With DFT-HSE06, we obtain for Pb$_{2}$SiTeSe$_{3}$ (P2$_{1}$/m, No. 11) a calculated energy band gap of 1.56 eV.
Calculations on PbSnTe2 (P-1) (P-1 order) with B1WC (remark: doubtful: it includes the strain energy of another functional's geometry) yield a ΔE relative to the C2/m configuration of 0.949 meV/atom.
Calculations on barium digermanide (BaGe$_{2}$) (P6/mmm, No. 191) with DFT-PBEsol (remark: doubtful) yield a mean Fermi speed of 5.040 10⁵ m/s.
With MACE-MPA-0 (machine-learned potential), we obtain for Hf$_{2}$RuIr (Fm$\bar{3}$m, No. 225) a longitudinal acoustic velocity (polycrystalline average) of 3.978 km/s, a polycrystalline transverse sound velocity of 1.698 km/s and a θ$_{D}$ from elastic constants of 220.6 K.
Calculations on Mg$_{3}$Dy (Fm$\bar{3}$m, No. 225) with rMS-RPBEl (remark: not the ground state) yield a density of electronic states g(E) within roughly 0.2 eV on either side of the Fermi level of 2.318 states/eV per atom, a mean Fermi speed of 1.383 10⁵ m/s, a spin polarization near E$_{F}$ of -84.26 % and a maximum site-projected spin moment of 4.533 Bohr magnetons.
Calculations on CdRuNi$_{2}$C (P4/mmm, No. 123) (under uniaxial strain of +1.5% in the [100] direction) with r²SCAN+rVV10 yield a density of electronic states g(E) within roughly 0.2 eV on either side of the Fermi level of 0.374 states/eV per atom, an E$_{strain}$ of 2.058 meV/atom and an axial stress under uniaxial loading (tensile positive) of 3.593 GPa.
With DFT-r2SCAN, we obtain for HZO (HfZrO$_{4}$) (I4$_{1}$/a, No. 88) ((001) in-plane biaxial strain of +1%, no out-of-plane cell relaxation) an E$_{strain}$ of 3.849 meV/atom and a direction-averaged in-plane stress σ$_{ip}$ (positive for tension) of 6.044 GPa.
Calculations on Ge$_{3}$Si$_{13}$ (R3m, No. 160) with PET-OMat-S (machine-learned potential) yield a ΔH$_{f}$ of 0.01 eV/atom.
With LAK, we obtain for Hf$_{2}$NbSe$_{3}$Te$_{3}$ (P3m1, No. 156) a density of electronic states g(E) within roughly 0.2 eV on either side of the Fermi level of 0.414 states/eV per atom.
Calculations on BaZrN2 (R-3m) with WC yield a calculated energy band gap of 0.00 eV. In experiments on BaZrN2 (P4/nmm), the band gap is 1.97 eV (polycrystal, optical absorption edge).
With DFT-r2SCAN, we obtain for Ba$_{2}$OHI (P$\bar{1}$, No. 2) (P$\bar{1}$ chemical order, 43% hetero-pairs) a crystal density of 4.704 g/cm³, a ⟨d$_{NN}$⟩ of 2.738 Å, a lattice parameter a of 7.403 Å, a b lattice parameter of 9.017 Å and a unit cell dimension c of 9.711 Å.
With PET-OMat-S (machine-learned potential), we obtain for BaBiCuS$_{2}$Se (Cmcm, No. 63) a softest optical mode frequency at q = 0 (negative if unstable) of 24.71 cm-1.
Calculations on Au$_{7}$Ni$_{3}$ (C2/m, No. 12) with DFT-PBEsol yield a density of electronic states g(E) within roughly 0.2 eV on either side of the Fermi level of 0.773 states/eV per atom.
Calculations on famatinite Cu$_{3}$SbS$_{4}$ (I$\bar{4}$2m, No. 121) (under uniaxial strain of -0.8% in the [110] direction) with DFT-PBEsol yield an atomic volume of 18.9 A^3/atom. In the lab, unstrained Cu3SbS4 (I-42m) shows a volume of 19.55 Å³/atom (diffraction).
Calculations on NaBi$_{2}$TaO$_{6}$ (R3, No. 146) (R3 chemical order, 50% hetero-pairs) with r²SCAN-L yield a calculated energy band gap of 2.95 eV.
With PBEsol+SOC, we obtain for H$_{8}$Ni$_{3}$P$_{2}$O$_{12}$ (P2$_{1}$/c, No. 14) (remark: doubtful) a directional harmonic mean hole mass ⟨1/m$_{h}$*⟩⁻¹ of 5.561 mₑ.